Calculated properties

BaSrTi$_{2}$O$_{6}$ (P4/mmm), at 3 GPa / LAK / calculated smallest direct gap: 2.616 eV [lab value: BaSrTi2O6 (alloy, Pm-3m): smallest direct gap = 3.96 eV (film, optical transmittance)]
Ga$_{3}$AlO$_{6}$ (Cm), -0.5% biaxial strain in the (100) plane / PBE / volume: 10.6 Å³ per atom
CsCl-type RuSi (Pm-3m) / PBEsol / volume: 12.5 Å³ per atom
Pd$_{4}$Pt$_{2}$Si$_{3}$ (Amm2) / PET-OMat-S (machine-learned potential) (remark: without LO-TO splitting) / highest zone-center phonon frequency: 380 cm⁻¹
LaTiSbO$_{6}$ (P312) / HSE06 / calculated smallest direct gap: 4.607 eV
GeSi$_{3}$ (P3m1), -1.5% biaxial strain in the (0001) plane / CHGNet 0.3.0 (machine-learned potential) / volume: 20.8 Å³ per atom
Tb$_{4}$Fe$_{7}$Sn$_{6}$ (Im$\bar{3}$m) / PBE / formation energy: -0.17 eV per atom
ZrSe$_{3}$ (P2$_{1}$/m) / GFN1-xTB (tight binding) / volume: 22.0 Å³ per atom [lab value: volume = 23.74 Å³/atom (diffraction)]
CoNiAl$_{2}$ (Pmm2), +1% uniaxial strain along [001] / PBE / longest distance from Al to its first shell of neighbours: 2.794 Å / mean transverse strain: -0.297 %
Cd$_{3}$Hg$_{2}$S$_{3}$Se$_{2}$ (R3m), -1% biaxial strain in the (0001) plane / PBEsol+D3 / energy relative to the unstrained cell: 1.589 meV/atom / mean in-plane stress, positive in tension: -0.981 GPa
In$_{5}$GaP$_{6}$ (P$\bar{4}$m2), +2% uniaxial strain along [001] / PBEsol / lattice constant a: 4.072 Å / lattice constant c: 17.77 Å / density: 4.677 g/cm³ / mean distance to the nearest neighbour: 2.507 Å / shortest distance from Ga to its first shell of neighbours: 2.411 Å / longest distance from Ga to its first shell of neighbours: 2.411 Å
GeSi$_{2}$N$_{4}$ (Pm), +2% uniaxial strain along [010], other dimensions held / LDA / mean distance to the nearest neighbour: 1.757 Å / shortest distance from Si to its first shell of neighbours: 1.721 Å / longest distance from Si to its first shell of neighbours: 1.786 Å
YGaAlN$_{3}$ (Imm2), +2.4% biaxial strain in the (001) plane, other dimensions held / PBEsol / energy relative to the unstrained cell: 17.60 meV/atom / mean in-plane stress, positive in tension: 10.46 GPa
MoReTe$_{4}$ (P$\bar{6}$m2) / revPBE / calculated band gap: 0.00 eV
Ti7Nb2 (P-6m2) / PBE / lattice constant a: 4.638 Å / lattice constant c: 8.406 Å / density: 5.523 g/cm³ / mean distance to the nearest neighbour: 2.715 Å
ZrTi$_{6}$PtSi$_{8}$ (Pm), at 7.5 GPa / vdW-DF-cx / density of states within about 0.4 eV of the Fermi level: 0.497 states/eV per atom
ZrPtS$_{2}$Se$_{2}$, free-standing 2D crystal, +3% uniaxial strain along a shortest lattice vector / PBEsol (remark: doubtful) / electron affinity: 5.22 eV
Hf$_{2}$GeSiO$_{8}$ (Cmmm) / LDA / hole mass (harmonic mean over directions): 1.717 m_e
MgCuBi (P4/nmm) / PBEsol / density of states within about 0.2 eV of the Fermi level: 0.196 states/eV per atom
AlNbO4 (P-4m2), at 6 GPa / optB88-vdW (remark: doubtful) / mean electron effective mass: 0.75 electron masses
Ta$_{3}$CP$_{2}$ (R32) / PBEsol / bulk modulus: 234 GPa
ScSbTe$_{3}$, free-standing 2D crystal / PBE (remark: doubtful) / ionization potential: 4.23 eV
SrHfZn$_{6}$Ge$_{3}$ (P$\bar{6}$), +1.6% biaxial strain in the (0001) plane, other dimensions held / PBE / density of states within about 0.4 eV of the Fermi level: 0.264 states/eV per atom
TaMoSb$_{2}$Cl$_{2}$ (P$\bar{6}$m2) / LDA / formation energy: -0.46 eV per atom
NbMoV2O8 (Pmmm) / MACE-MPA-0 (machine-learned potential) (remark: without LO-TO splitting) / highest zone-center phonon frequency: 716 cm⁻¹
Al3InN4 (Pm-3m) / LDA / bulk modulus: 248 GPa
TaNbC2 (R-3m), +0.75% uniaxial strain along [0001] / PBEsol / mean transverse strain: -0.203 %
FeB-type HfSi, +0.5% biaxial strain in the (001) plane / PBEsol / lattice constant a: 6.872 Å / lattice constant b: 3.785 Å / lattice constant c: 5.198 Å / density: 10.15 g/cm³ / mean distance to the nearest neighbour: 2.576 Å / shortest distance from Si to its first shell of neighbours: 2.463 Å [lab value: HfSi (Pnma): a = 6.889, b = 3.772, c = 5.223 Å (diffraction, on the paper's own axes); unstrained HfSi (FeB type, Pnma): density = 10.27 g/cm³]
SnGe5S3Se3, sheet / PBEsol / hole mass (harmonic mean over directions): 0.170 m_e
Y$_{3}$Co$_{2}$Sn$_{5}$Ge$_{2}$ (Cmmm) / PBE / net magnetic moment: 0.00 μB per atom
YNbSe$_{2}$Te$_{2}$ (P$\bar{6}$m2) / PBE+D3(BJ) / calculated band gap: 0.00 eV
SrZrO$_{3}$ (Imma) / PBEsol / volume: 13.8 Å³ per atom [lab value: SrZrO3 (Pnma): volume = 13.79 Å³/atom (diffraction)]